Calculated properties

## zinc-blende CdTe in F-43m
AM05 results
remark: without LO-TO splitting
highest zone-center phonon frequency: 142 cm⁻¹
experiment: highest zone-centre phonon = 141 cm⁻¹ (Raman scattering)

## TaAs in P-6m2
DFT-PBE results
remark: without LO-TO splitting
highest zone-center phonon frequency: 243 cm⁻¹
experiment: TaAs (non-centrosymmetric body-centred tetragonal, I41md): highest zone-centre phonon = 260.9 cm⁻¹ (single crystal, 300 K, polarized Raman scattering)

## cubic antiperovskite Ni3ZnN, on the lattice of Mn3ZnN
DFT-PBE results
remark: without LO-TO splitting
highest zone-center phonon frequency: 562 cm⁻¹

## InAl3O6 in R3, +1% biaxial strain in the (0001) plane
DFT-PBEsol results
remark: without LO-TO splitting
highest zone-center phonon frequency: 688 cm⁻¹

## CdI2, freestanding sheet
PBE+D3(BJ) results
remark: without LO-TO splitting
highest zone-center phonon frequency: 149 cm⁻¹

## Hg2Zn2S3Se in Pm
DFT-PBE results
remark: without LO-TO splitting
highest zone-center phonon frequency: 294 cm⁻¹

## Al3P2As in P3m1
DFT-PBEsol results
remark: without LO-TO splitting
highest zone-center phonon frequency: 434 cm⁻¹

## hexagonal Na3P in P63/mmc
PW91 results
remark: without LO-TO splitting
highest zone-center phonon frequency: 214 cm⁻¹